Pt4Pd [R-3m] was studied in PBE, where its C33 equals 320.2 GPa and its C44 equals 42.49 GPa.
Within PBEsol, ordered CsSrCl₁.₅Br₁.₅ [P-4m2] is found to have an effective mass of electrons of 0.38 mₑ.
Within r2SCAN, ordered In₀.₂₅Sc₀.₂₅Al₀.₅N [P3m1] (remark: doubtful: it includes the strain energy of another functional's geometry) is found to have an E_f of -1.22 eV/atom.
θ-aluminium oxide (uniaxial strain ε = +1% along [010]) was studied in PET-OMAD-S (machine-learned potential), where its min. optical phonon freq. at Γ (imag. as negative) equals 189.8 cm⁻¹.
Within PBE, a nanosheet of Se₄SnTi (remark: doubtful) is found to have an electronic DOS in a window of about ±0.2 eV centered on the Fermi energy of 0.201 states/eV per atom.
L12 Pt₃Sn [Pm-3m] (at p = 5 GPa) was studied in MACE-MPA-0 (machine-learned potential), where its cell volume per atom equals 16.3 A^3/atom. In the lab, Pt3Sn (Pm-3m) at ambient pressure shows a volume of 16.00 Å³/atom (diffraction).
ordered Mg₀.₅Zn₀.₅O [P3m1] was studied in SevenNet-0 (machine-learned potential), where its cell volume per atom equals 12.3 A^3/atom.
Within CHGNet 0.3.0 (machine-learned potential), LiMg₂Mn₃O₈ [R3m] is found to have a cell volume per atom of 10.7 A^3/atom.
InO₄ScZn [R3m] was studied in LDA, where its effective mass of electrons equals 0.25 mₑ.
hexagonal nickel monotelluride was studied in PBEsol, where its electronic DOS in a window of about ±0.2 eV centered on the Fermi energy equals 0.588 states/eV per atom, its avg. Fermi velocity vF equals 5.023 10⁵ m/s, its free-carrier plasma energy averaged over all directions equals 6.011 eV, its ħω_p,ab equals 5.647 eV, its unscreened plasma frequency along c equals 6.679 eV and its ρ0λ averaged over transport directions equals 8.133 10⁻¹⁶ Ω m².
O₈Si₃Ti [C2/m] was studied in r2SCAN, where its E_f equals -2.97 eV/atom.
Within PBEsol, double perovskite barium manganese tungstate [Fm-3m] is found to have a cell volume per atom of 13.6 A^3/atom.
BiLuSe₈Ta₂ [Cm] was studied in PBE, where its mean bond length between the Bi site and its 5 nearest neighbours equals 2.902 Å.
Within revPBE, MoO₁₂Re₃ [Im-3m] (remark: doubtful) is found to have an electronic DOS in a window of about ±0.4 eV centered on the Fermi energy of 0.190 states/eV per atom.
BaBiNaO₆Sn [F-43m] was studied in PBE, where its E_f equals -1.47 eV/atom.
B20 manganese silicide (uniaxial strain ε = +1.2% along [110]) was studied in LDA, where its electronic DOS in a window of about ±0.2 eV centered on the Fermi energy equals 0.661 states/eV per atom, its spin polarization near the Fermi level equals -42.14 % and its largest atomic spin magnetic moment equals 1.094 μ_B. When unstrained MnSi (B20, P213) is measured, the ordered moment is 0.4 μB (for Mn, approximate, helical ordered state).
Within r2SCAN+rVV10, LaO₆Sc₂Y [P-3m1] (under +5.4% shear between [11-20] and [0001]) (remark: doubtful) is found to have a directional harmonic mean hole mass ⟨1/mh*⟩⁻¹ of 1.697 mₑ.
Within PBE0, As₂Ga₃Sb [Imm2] is found to have a calculated Eg of 1.69 eV.
AlGa₂P₂Sb [I-4m2] was studied in PET-MAD-S 1.6 (machine-learned potential), where its E_f equals -0.44 eV/atom.
CuNaS₃Th [Cmcm] was studied in PBEsol, where its static dielectric constant ε0 equals 14.7.
CaIn₃NaP₄ [P-43m] was studied in MACE-MPA-0+D3(BJ) (machine-learned potential), where its GH equals 15.58 GPa, its polycrystalline Young's modulus (Hill) equals 42.66 GPa, its C11 equals 74.97 GPa, its C12 equals 43.90 GPa, its C44 equals 15.62 GPa and its ν_VRH equals 0.369.
FeNiPdPt [Pmm2] was studied in EAM (force field) (remark: without LO-TO splitting), where its highest-frequency Γ mode without LO–TO splitting equals 246 cm⁻¹.
fluorite-type Al₂Cu was studied in PBEsol, where its cell volume per atom equals 15.6 A^3/atom. In the lab, Al2Cu (I4/mcm) shows a volume of 14.96 Å³/atom (diffraction).
Mo₂NbS₈W [Cm] was studied in PBE+D3(BJ), where its cell parameter a equals 24.51 Å, its lattice constant b equals 3.193 Å, its lattice parameter c equals 5.535 Å, its theoretical density equals 5.707 g/cm^3, its average nearest-neighbour interatomic distance equals 2.409 Å and its β (conventional cell) equals 103.0 °.
Within LDA, C₂K₂Pd [P-3m1] (uniaxial strain ε = +2.4% along [0001]) is found to have a calculated smallest direct gap of 1.521 eV. Measurements on unstrained C2K2Pd (P-3m1) find a smallest direct gap of 2.55 eV (powder, diffuse reflectance).
Within PBEsol, beta-gallia (under biaxial strain of -2% in the (100) plane) is found to have a longest Ga bond length in the first coordination shell of 2.048 Å and an εzz (z normal to the (100) plane) of 2.533 %.
Within HSE06@PBE, ZrS2 [Pca21] (+1.5% uniaxial strain along [100]) is found to have a calculated Eg of 1.81 eV. Experimentally, unstrained ZrS2 (P-3m1) has a band gap of 1.82 eV.
Ag₂CuSn [Pm] was studied in PET-MAD-S 1.6 (machine-learned potential) (remark: without LO-TO splitting), where its highest-frequency Γ mode without LO–TO splitting equals 173 cm⁻¹.
Within PET-MAD-S 1.6+D3(BJ) (machine-learned potential), W4S3Se5 [P3m1] (+2% biaxial strain in the (0001) plane, other dimensions held) is found to have a strain energy per atom of 12.82 meV/atom and a mean in-plane stress σ∥ (positive = tensile) of 4.984 GPa.
Within rev-vdW-DF2, Sb2S3 [C2/m] is found to have an effective mass of electrons of 0.24 mₑ.
Within rVV10, molybdomenite (lead(II) selenite) (ε_biax = +1.6% in the (001) plane, all other strains zero) is found to have an average nearest-neighbour interatomic distance of 1.905 Å, a distance from selenium to the closest atom in its first coordination shell of 1.728 Å and a longest Se bond length in the first coordination shell of 1.757 Å.
CaMnZn [P4/nmm] was studied in PET-OMat-S (machine-learned potential), where its GH equals 18.62 GPa, its polycrystalline Young's modulus (Hill) equals 47.24 GPa, its C11 equals 56.43 GPa, its C12 equals 17.88 GPa, its C13 equals 28.53 GPa and its C33 equals 43.97 GPa.